[PET-MAD-S 1.6 (machine-learned potential)] orthorhombic ScInZnN (Cmcm, no. 63): volume = 16.8 Å^3/atom
[GGA-PBEsol] cubic Ca2NH (Fd-3m, no. 227): volume = 15.5 Å^3/atom [measured: volume = 16.28 Å³/atom (293 K, diffraction)]
[GGA-PBEsol] monoclinic In8N4P2SbAs (Cm, no. 8): volume = 21.2 Å^3/atom
[PET-MAD-S 1.6 (machine-learned potential)] orthorhombic Zn3Se2Te (F222, no. 22): volume = 24.6 Å^3/atom